DFT results

* Ge6 Si5 Sn1 [P3m1, No. 156], ε_biax = +3% in the (0001) plane: PBEsol cell length a 4.081 Å, cell length c 19.51 Å, density ρ 4.100 g/cc, average distance from each atom to its closest neighbor 2.437 Å, minimum first-shell distance around Sn 2.572 Å, longest Sn–neighbour distance in the first coordination sphere 2.646 Å
* Ba1 Ca1 Mn2 O6 [P-6m2, No. 187]: PET-OMat-S (machine-learned potential) (remark: without LO-TO splitting) highest optical phonon frequency at Γ 659 cm^-1
* As1 Cu1 H2 O4 [Pna2_1, No. 33], ε_[010] = -0.5%, uniaxial: PBE cell length a 7.165 Å, length of lattice vector b 8.147 Å, cell length c 7.097 Å, density ρ 3.278 g/cc, average distance from each atom to its closest neighbor 1.376 Å, minimum first-shell distance around O 1.003 Å
* Hf5C2N3 [R-3m], +2.4% biaxial strain in the (0001) plane, other dimensions held: LAK electronic DOS in a window of about ±0.2 eV centered on the Fermi energy 0.220 states/eV per atom
* Ni3 Pb1 S2 Sn1 [R-3m, No. 166], ε_biax = +2.4% in the (0001) plane: PBE out-of-plane strain normal to (0001) -2.444 %
* Co2 Cu3 [R-3m, No. 166]: MEAM (force field) atomic volume 11.6 Å³/atom
* As3 I3 P2 Ti2 [Cm, No. 8], ε_[010] = -1.5%, uniaxial: PBE+D3(BJ) atomic volume 24.2 Å³/atom
* Cd3In [Immm], +1.6% uniaxial strain along [100], other dimensions held: PBE+D3(BJ) (remark: doubtful) strain energy 1.898 meV atom⁻¹
* beta-PbO2, ε_[001] = -3%, uniaxial: PW91 wavenumber of the lowest-lying optical phonon at the Brillouin zone centre (negative if imaginary) -102.0 cm^-1
* α-quartz SiO2, -1.5% biaxial strain in (0001), no Poisson relaxation: PBE (remark: without LO-TO splitting) highest optical phonon frequency at Γ 1132 cm^-1 [measured: unstrained SiO2 (P3221): highest zone-centre phonon 1157 cm⁻¹ (1.5 K, infrared reflectivity fit)]
* Ge1 Ni4 Si3 [R3, No. 146]: PET-OMat-S (machine-learned potential) K_0 163 GPa
* Al1 As8 Ga6 In1 [I-42m, No. 121], ε_[100] = +1%, uniaxial: HSE06@PBE calculated electronic band gap 1.39 eV
* 2H-SiGe: LAK (remark: doubtful: it includes the strain energy of another functional's geometry) formation energy per atom 0.07 eV/atom
* Au1 Ga1 O3 [C2/c, No. 15]: SevenNet-0 (machine-learned potential) wavenumber of the lowest-lying optical phonon at the Brillouin zone centre (negative if imaginary) -34.87 cm^-1
* SnNBr, sheet: PET-MAD-S 1.6+D3(BJ) (machine-learned potential) mean 2D Young's modulus 131.1 N/m
* YInO3 [R32]: r2SCAN elastic modulus C33 202.7 GPa, elastic modulus C44 64.28 GPa, Hill-averaged Poisson ratio 0.326, polycrystalline longitudinal sound velocity 6.354 km s⁻¹, polycrystalline shear wave velocity 3.232 km s⁻¹, elastic Debye temperature θ_D 450.5 K